Computed values

Calculations on Mg3Tm (No. 221) with PBE+U yield a computed energy band gap of 0.00 eV.
With r2SCAN, we obtain for cubic double perovskite Sr2NiWO6 a computed energy band gap of 2.53 eV. Measurements on Sr2NiWO6 (I4/m) find a band gap of 3.3 eV (powder, UV-vis diffuse reflectance).
With HSEsol, we obtain for In3Al2GaN6 (No. 157) a computed energy band gap of 1.86 eV.
Calculations on tetrarooseveltite (BiAsO4) with HSE06@PBE yield a computed energy band gap of 3.97 eV.
With HSE06@PBE, we obtain for a (110) slab of Lu2Si2O7 (No. 12) (t_film = 10.6 Å) a computed energy band gap of 5.93 eV. Measurements on bulk Lu2Si2O7 (C2/m) find an optical gap of 7.15 eV (10 K, exciton peak in synchrotron VUV luminescence excitation).
With PBEsol, we obtain for Mg2AgLa (No. 225) a computed energy band gap of 0.00 eV.
With PBE, we obtain for Ta2NbWCo12 (No. 139) a computed energy band gap of 0.00 eV.
With LDA, we obtain for CoAgAl2 (No. 123) a computed energy band gap of 0.00 eV.